Simulation summary

## BaNbO2N (space group Pmc21)
HSE results
calculated minimum direct band gap: 2.78 eV

## InSiTe3 (space group R-3)
r²SCAN+rVV10 results
electron effective mass for density of states calculations: 1.38 m₀
smallest principal value of the conduction-band effective mass tensor: 0.32 m₀
heaviest principal electron mass: 0.80 m₀
energy of the next band above the CBM at the same k-point, relative to the CBM: 0.62 eV
valence-band DOS effective mass: 5.37 m₀
hole effective mass in the lightest direction: 0.51 m₀

## rhombohedral BaPb₃S₅Sn (space group R3m, no. 160)
HSE results
calculated band gap: 1.1 eV

## Y2Zn17 (space group R-3m)
GGA-PBEsol results
average linear CTE at 300 K from full quasi-harmonic PBEsol calculations: 21.0 ×10⁻⁶ K⁻¹
PBEsol thermal expansion mode cancellation ratio −α_neg/α_pos at 300 K: 0.0 %

## rhombohedral CKNO (space group R3̄m, no. 166)
HSE results
calculated minimum direct band gap: 5.69 eV

## cubic BeCoNiSi (space group F4̄3m, no. 216)
r²SCAN, Reuss's bound at 300 K results
r2SCAN Reuss-averaged bulk modulus at 300 K: 207 GPa

## chalcopyrite AlLiTe₂
r²SCAN+rVV10 results
pressure dependence of the mean index of refraction d⟨n⟩/dP: 14.48 10⁻³ per GPa
maximum stress-optic constant C: 40.8 per TPa
highest AO figure of merit for longitudinal acoustic waves: 11.64 10⁻¹⁵ s³/kg
maximum Brillouin figure of merit n⁷p²/(ρv): 297.5 10⁻⁹ m² s/kg

## tetragonal AcLa₂Tl (space group P4/mmm, no. 123)
GGA-PBEsol results
ω_ln: 6.5 meV
clean-limit London penetration depth: 77 nm
ξ_0 (clean limit): 17 nm
superconducting gap variation over the Fermi surface: 23 %
λ⟨ω²⟩: 87 meV²

## cubic CaO₆Ta₂
r²SCAN with independent particles and G0W0's gap, at 285 nm results
optical birefringence at λ = 285 nm (provided ħω is below the direct bandgap): 0.000
refractive index at 285 nm (for photon energies below the direct gap): 2.45

## monoclinic AgCs₂I₅ (space group Pm, no. 6)
r²SCAN+rVV10 with independent particles and HSE06's gap results
electronic contribution to the relative permittivity at the independent-particle level: 5.69
spread of the absorption onset energy E_onset between polarisations: 1.79 eV
theoretical maximum solar cell efficiency for a film 500 nm thick: 22.4 %
abs. coeff. (589 nm): 44.49 per μm

## monoclinic BrFGe (space group P2₁/c, no. 14)
r²SCAN+D4 results
cell volume per atom: 24 A^3/atom

## alpha-B₂O₃
r²SCAN+rVV10 results
lowest Γ-point optical vibrational wavenumber: 128 cm^-1
highest Γ-point phonon frequency including LO–TO splitting: 1591 cm^-1

## Li2Hg2GeSe5 (space group C2)
r²SCAN with spin-orbit coupling results
energy separation between the valence-band maximum and the split-off band in r2SCAN: 0.303 eV
spin splitting at the top of the valence band with the r2SCAN meta-GGA: 22 meV
Rashba parameter at the VBM (r2SCAN): 0.34 eV Å
fraction of the valence-band-edge spin texture along a single axis (r2SCAN): 58 %
overall single-axis fraction of the VBM spin texture (r2SCAN): 52 %

## tetragonal ordered Mg₀.₅Hg₀.₅Se (space group P4̄m2, no. 115)
HSE results
calculated minimum direct band gap: 1.51 eV

## Cs2GeV2O8 (space group P-3), gap: G0W0
the Bethe-Salpeter equation (on r²SCAN's bands, from G0W0's gap) results
calculated lowest dipole-allowed excitonic transition energy (using the G_0W_0 gap): 3.78 eV

## Cd(OH)Br (space group P63mc)
HSE results
calculated band gap: 2.9 eV

## hexagonal InS (space group P6₃/mmc, no. 194)
G0W0 from r²SCAN (with r²SCAN's spin-orbit coupling added) results
calculated lowest direct G₀W₀ quasiparticle gap including SOC: 2.04 eV
lowest direct bandgap relative to the fundamental bandgap (one-shot GW with spin-orbit interaction): 0.00 eV

## tetragonal Al₆Li₇Sc₇ (space group P4/mmm, no. 123)
GGA-PBEsol results
mass per unit volume: 2.26 g/cm3
total density of states (TDOS) at E_F: 0.44 per eV per atom

## hexagonal AlCuMg (space group P6̄2m, no. 189)
r²SCAN results
mass per unit volume: 4.08 g/cm3
energy relative to the most stable decomposition products: 80 meV per atom
cohesion energy: 3.20 eV atom⁻¹
total density of states (TDOS) at E_F: 0.28 per eV per atom

## orthorhombic CuHfSe₃Tl (space group Cmcm, no. 63)
r²SCAN+rVV10 results
net magnetic moment μ: 0.0 Bohr magnetons per atom

## zinc blende AlAs (space group F4̄3m, no. 216)
r²SCAN+rVV10 results
mass per unit volume: 3.72 g/cm3
energy relative to the most stable decomposition products: -608 meV per atom
cohesion energy: 4.01 eV atom⁻¹
lab value: density 3.76 g/cm³ (zincblende, calculated from lattice parameter), cohesive energy 3.78 eV per atom (bulk 3D crystal)

## SrNi2Ge (space group P63/mmc)
r²SCAN results
flat-surface solar absorptance: 43 %
negative of the ratio of the real to the imaginary part of the permittivity at 633 nm: 0.12
R at 633 nm: 49 %
visible light transmittance of a film 10 nm thick: 39 %
reflectivity difference ΔR between polarisations at λ = 633 nm: 9 points
mean imaginary relative permittivity ε″ due to interband transitions in the 800–2500 nm range: 7.4

## monoclinic O₆Sr₂TeZr (space group C2/m, no. 12)
r²SCAN results
mass per unit volume: 5.63 g/cm3
energy relative to the most stable decomposition products: 162 meV per atom
cohesion energy: 5.55 eV atom⁻¹

## monoclinic NiP₂
r²SCAN results
cell volume per atom: 15 A^3/atom
lab value: volume 14.59 Å³/atom (diffraction)